Calculated properties

Within r²SCAN+D4, ordered ZrI₁.₅Br₁.₅ in P6̄2m, hexagonal is found to have a mean atomic volume of 37 Å^3/atom.
Within r²SCAN linear response, Pd₂PtF₆ in P4₂/mnm, tetragonal is found to have a spin-wave bandwidth (linear response) of 141 meV, a linear-response Curie–Weiss temperature ΘCW of -451 K and a spin-wave speed c from linear-response exchange parameters of 51.6 km/s.
RuAs₂Te in P1̄, triclinic was studied in DFT-r2SCAN, where its density ρ equals 7.38 g/cm³, its formation energy with respect to competing phases equals 45 meV per atom and its cohesive energy (E_coh) equals 3.89 eV atom⁻¹.
double perovskite bismuth nickel manganese oxide in P2₁/c, monoclinic was studied in r²SCAN+U, where its maximum atomic magnetic moment μ_max equals 2.73 μB, its μ_0M_s equals 0.50 T and its energy by which FM order is favored over the best competing order equals 18 meV per magnetic atom. In experiments on Bi2NiMnO6 (monoclinic double perovskite, C2), the saturation moment per atom is 0.41 μB (ceramic, 5 K, magnetic hysteresis loop).
Within DFT-PBE, potassium tetrafluoromanganate(III) in R3̄, rhombohedral is found to have a mean atomic volume of 16 Å^3/atom. In experiments on KMnF4 (P21/c), the volume is 14.15 Å³/atom (293 K, diffraction).
Within DFT-PBE, LuScAu₂ in Fm3̄m, cubic is found to have a density ρ of 12.15 g/cm³, a formation energy with respect to competing phases of 14 meV per atom, a cohesive energy (E_coh) of 4.42 eV atom⁻¹ and a density of states at the Fermi energy of 0.60 per eV per atom.
Within PBEsol+DMFT at 600 K, LiMnTiBr₆ in P312, trigonal (double counting: following, kelvin: 600) is found to have a share of the density of states projected onto magnetic ions at the poorer edge of that gap of 85 %.
La₃MnSb₂O₃ in P4/nmm, tetragonal was studied in DFT-r2SCAN, where its E_f equals -2.5 eV atom⁻¹.
K2LiNbO4 in Cmc21 was studied in DFT-HSE06, where its computed energy gap equals 5.4 eV.
Within DFT-HSE06, Li₆SiS₄I₂ in P1, triclinic is found to have a computed energy gap of 4.4 eV.
Sr₂BN₂(N₃) in P6̄m2, hexagonal was studied in DFT-r2SCAN, where its mean atomic volume equals 18 Å^3/atom.
Cs₂AuSn in P4̄m2, tetragonal was studied in DFT-r2SCAN, where its density ρ equals 5.34 g/cm³ and its cohesive energy (E_coh) equals 2.37 eV atom⁻¹.